Within WC, CuGa3P2Te2 (P-4m2) is found to have a lowest optical phonon at the zone centre (negative if imaginary) of 33.33 cm⁻¹. Within PBEsol0+SOC, CdZn3SnO6 (R3m, #160) is found to have a computed smallest direct gap of 2.109 eV. Within PBEsol, InAlO3 (R3c) is found to have an electron effective mass of 0.28 electron masses. Within r2SCAN, α-SnS (Pnma, #62) (under biaxial strain of -2.4% in the (010) plane) is found to have a lattice constant a of 11.07 Å, a lattice constant b of 4.011 Å, a lattice constant c of 4.440 Å, a density of 5.079 g/cm³, a mean distance to the nearest neighbour of 2.629 Å and a shortest distance from S to its first shell of neighbours of 2.629 Å. As measured, SnS (Pnma) has a = 11.32, b = 4.05, c = 4.242 Å (diffraction, on the paper's own axes). As measured, unstrained SnS (Pnma) has a density of 5.08 g/cm³ (288 to 298 K). Within r2SCAN, In5P2AsSb2 (R3m, #160) is found to have a lattice constant a of 4.387 Å, a lattice constant c of 53.91 Å, a density of 5.293 g/cm³ and a mean distance to the nearest neighbour of 2.649 Å. Within LDA, Ti3Fe2Zn (P4/mmm, #123) (P = 2.5 GPa) is found to have a volume of 12.7 Å³ per atom. Within rSCAN, Na2AsF5 (I4mm, #107) is found to have a formation energy of -2.51 eV per atom. t-HfO2 (uniaxial ε_[001] = +4.5%, ε_⊥ = 0) was studied in HSE06, where its mean distance to the nearest neighbour equals 2.038 Å, its shortest distance from O to its first shell of neighbours equals 2.038 Å and its longest distance from O to its first shell of neighbours equals 2.038 Å. Within r2SCAN, GaAl3N2As2 (Cmm2) is found to have a volume of 15.8 Å³ per atom. CdCu2GeTeSe3 (Cm, #8) was studied in r²SCAN-L, where its volume equals 24.7 Å³ per atom. Within HSE06, Ba3SrHf4O12 (Amm2, #38) (+3.6% biaxial strain in (001), no Poisson relaxation) is found to have a computed smallest direct gap of 4.965 eV. Within HSE06, LiZn2GaSe4 (I-42m, #121) is found to have a formation energy of -0.96 eV per atom. Within AM05, Mn3Pt (Pm-3m) is found to have a volume of 11.5 Å³ per atom. Ni2CuSn (I-4m2, #119) was studied in BEEF-vdW, where its density of states within about 0.2 eV of the Fermi level equals 0.619 states/eV per atom, its mean Fermi velocity equals 5.238 10⁵ m/s, its Drude plasma energy (mean over directions) equals 5.971 eV, its Drude plasma energy (in the basal plane) equals 5.920 eV, its Drude plasma energy (along c) equals 6.072 eV and its resistivity times mean free path, ρλ (mean over directions) equals 7.724 10⁻¹⁶ Ω m². WRuNi2 (Cmmm, #65) was studied in SevenNet-l3i5 (machine-learned potential), where its volume equals 12.9 Å³ per atom. ZnGePSb (Cc) was studied in HSE06, where its density equals 5.031 g/cm³, its mean distance to the nearest neighbour equals 2.429 Å, its lattice constant a equals 8.219 Å, its lattice constant b equals 8.225 Å, its lattice constant c equals 6.948 Å and its β of the conventional cell equals 125.2 °. Within r²SCAN+D3(BJ), Mg3Al3Sb3SO2 (Cm, #8) (remark: doubtful: the cell's symmetry or starting geometry may have kept it from a lower structure) is found to have a density of states within about 0.4 eV of the Fermi level of 0.075 states/eV per atom. CuCl3 (C2/m, #12) (-3.6% [001] uniaxial strain) was studied in MACE-MPA-0+D3(BJ) (machine-learned potential), where its volume equals 21.6 Å³ per atom. Within PBEsol, YRu (P63/mmc, #194) is found to have a volume of 22.3 Å³ per atom. GaTaO4 (F-43m, #216) was studied in r²SCAN+D3(BJ), where its lowest optical phonon at the zone centre (negative if imaginary) equals -25.43 cm⁻¹, its mean electronic relative permittivity equals 2.247, its long-wavelength refractive index (mean over directions) equals 1.499 and its birefringence (extraordinary less ordinary index) equals 0.000. Ca5Mg (P4/mmm) was studied in PBEsol, where its resistivity times mean free path, ρλ (in the basal plane) equals 15.74 10⁻¹⁶ Ω m², its resistivity times mean free path, ρλ (along c) equals 15.28 10⁻¹⁶ Ω m², its Poisson's ratio (Hill average) equals 0.309, its longitudinal speed of sound in a polycrystal equals 4.352 km/s, its transverse speed of sound in a polycrystal equals 2.289 km/s and its elastic Debye temperature equals 228.0 K. Within HSE03, WMo3 (Immm, #71) is found to have a volume of 15.5 Å³ per atom. Within r2SCAN, ScRuCoP2 (I-4m2, #119) is found to have a density of states within about 0.2 eV of the Fermi level of 0.408 states/eV per atom, a Drude plasma energy (mean over directions) of 4.209 eV, a Drude plasma energy (in the basal plane) of 3.612 eV, a Drude plasma energy (along c) of 5.201 eV, a resistivity times mean free path, ρλ (mean over directions) of 13.90 10⁻¹⁶ Ω m² and a resistivity times mean free path, ρλ (in the basal plane) of 17.30 10⁻¹⁶ Ω m². Cd2SnSiSb4 (I-42m) was studied in PBEsol, where its bulk modulus equals 47 GPa.